Lattice constant a, by material and method

Sc5Ga3 (P63/mcm)
- experiment: 8.067 Å (Si3Mn5 type)
- calculated, DFT-PBE: 8.109 Å
- calculated, B3LYP: 8.116 Å
- calculated, DFT (r2SCAN): 8.08 Å
- calculated, DFT-PBEsol: 8.013 Å
- calculated, DFT (LDA): 7.916 Å
- calculated, revPBE+D3: 7.991 Å
- calculated, r2SCAN+D3: 8.036 Å
- calculated, BEEF-vdW: 8.124 Å

SmRh2Ge2 (I4/mmm)
- experiment: 4.125 Å (CeAl2Ga2 type)
- calculated, DFT-PBEsol: 4.117 Å

Pd5SnSi (P4/mmm)
- experiment: 3.95 Å (cell quoted from ICSD entry 649621)
- calculated, DFT (r2SCAN): 3.974 Å

Ce3Ni2B2N3 (I4/mmm)
- experiment: 3.57 Å (295 K, X-ray powder diffraction)
- experiment: 3.582 Å (diffraction)
- calculated, DFT (r2SCAN): 3.563 Å

Y4PtGa12 (Im-3m)
- experiment: 8.53 Å (X-ray diffraction)
- calculated, DFT (r2SCAN): 8.572 Å

B2 RuGa (Pm-3m)
- experiment: 3.01 Å (CsCl type)
- calculated, DFT (LDA): 2.966 Å
- calculated, PBE0: 2.994 Å
- calculated, DFT (r2SCAN): 3 Å
- calculated, hybrid DFT (HSE06): 2.992 Å
- calculated, DFT-PBE: 3.029 Å
- calculated, revTPSS: 2.99 Å
- calculated, DFT-PBEsol: 2.99 Å
- calculated, vdW-DF2: 3.115 Å

BaCa2MgSi2O8 (P-3)
- experiment: 5.427 Å (powder, X-ray and neutron Rietveld)
- calculated, DFT (r2SCAN): 5.425 Å
- calculated, hybrid DFT (HSE06): 5.432 Å

MoWC2 (P63/mmc)
- experiment: 2.907 Å (hexagonal P6_3/mmc, ceramic, X-ray diffraction)
- calculated, DFT-PBEsol: 2.896 Å
- calculated, DFT (r2SCAN): 2.913 Å

NpBr3 (P63/m)
- experiment: 7.917 Å (diffraction)
- calculated, DFT-PBEsol: 7.787 Å

FeGa3 (P42/mnm)
- experiment: 6.262 Å
- calculated, PBE0: 6.184 Å
- calculated, DFT-PBEsol: 6.179 Å
- calculated, B3LYP: 6.268 Å
- calculated, BLYP: 6.37 Å
- calculated, revTPSS: 6.178 Å
- calculated, DFT-PBE: 6.266 Å
- calculated, MS2: 6.177 Å
- calculated, hybrid DFT (HSE06): 6.189 Å

RbGeI3 (Pm-3m)
- experiment: 5.994 Å (diffraction)
- calculated, DFT-PBEsol: 5.807 Å
- calculated, DFT-PBE: 5.984 Å
- calculated, DFT (r2SCAN): 5.891 Å

SmNi2Si2 (I4/mmm)
- experiment: 3.997 Å (diffraction)
- calculated, DFT-PBEsol: 3.966 Å

half-Heusler PdMnSb (F-43m)
- experiment: 6.26 Å (half-Heusler)
- experiment: 6.231 Å (C1b, x-ray analysis)
- calculated, DFT-PBEsol: 6.12 Å
- calculated, DFT-PBE: 6.218 Å

hexagonal antiperovskite NaBa3N
- experiment: 8.441 Å (hexagonal antiperovskite)
- calculated, DFT-PBEsol: 8.348 Å
- calculated, DFT (r2SCAN): 8.516 Å

ullmannite-type IrSbSe (P213)
- experiment: 6.184 Å (pyrite type, 298 K, ordered)
- calculated, hybrid DFT (HSE06): 6.189 Å
- calculated, DFT (r2SCAN): 6.23 Å

LaPd3B (Pm-3m)
- experiment: 4.229 Å (diffraction)
- calculated, DFT-PBEsol: 4.348 Å
- calculated, DFT (r2SCAN): 4.392 Å